{"formula": "Ca2S4Zr", "sg": "Pbam", "xc": "r²SCAN", "cell volume per atom [Å³ per atom]": 22.9}
{"formula": "Cs2YbCl4", "sg": "I4/mmm", "xc": "r2SCAN+rVV10", "cell volume per atom [Å³ per atom]": 34.7}
{"formula": "heideite (FeS4Ti2)", "xc": "r²SCAN", "cell volume per atom [Å³ per atom]": 16.9}
{"formula": "rutile-type O2Rh", "xc": "r²SCAN", "cell volume per atom [Å³ per atom]": 10.4}
{"formula": "Cu11V6O26", "sg": "P-1", "xc": "r²SCAN", "cell volume per atom [Å³ per atom]": 11.4, "experiment": "volume 11.49 Å³/atom (diffraction)"}
{"formula": "LiAlAs2O7", "sg": "C2", "xc": "r²SCAN", "cell volume per atom [Å³ per atom]": 10.8}
{"formula": "Ag2TiO3", "sg": "C2/c", "xc": "r²SCAN", "cell volume per atom [Å³ per atom]": 13.3, "experiment": "volume 13.18 Å³/atom (diffraction)"}
{"formula": "ordered Sr0.75Ca0.25Te", "sg": "Cmmm", "xc": "r2SCAN+rVV10", "cell volume per atom [Å³ per atom]": 35.8}
{"formula": "CoSSn", "sg": "Pmn21", "xc": "r²SCAN", "cell volume per atom [Å³ per atom]": 16.6}
{"formula": "Ba3O7Ru2", "sg": "I4/mmm", "xc": "r²SCAN", "cell volume per atom [Å³ per atom]": 14.4}
{"formula": "GaO3Rb3", "sg": "C2/m", "xc": "r²SCAN", "cell volume per atom [Å³ per atom]": 20.0}
{"formula": "MnB2O4", "sg": "P21/c", "xc": "r2SCAN+U", "cell volume per atom [Å³ per atom]": 8.3}
{"formula": "CaGaLaO4", "sg": "Pnma", "xc": "r²SCAN", "cell volume per atom [Å³ per atom]": 15.5, "experiment": "CaGaLaO4 (Pna21): volume 15.49 Å³/atom (diffraction)"}
{"formula": "MoOF3", "sg": "Cm", "xc": "r2SCAN+U+rVV10", "cell volume per atom [Å³ per atom]": 12.4}
{"formula": "InSbTe2", "sg": "R3m", "xc": "r2SCAN+rVV10", "cell volume per atom [Å³ per atom]": 32.7}
{"formula": "BiCoO5P", "sg": "P21/c", "xc": "r2SCAN+U", "cell volume per atom [Å³ per atom]": 12.8, "experiment": "volume 12.71 Å³/atom (293 K, diffraction)"}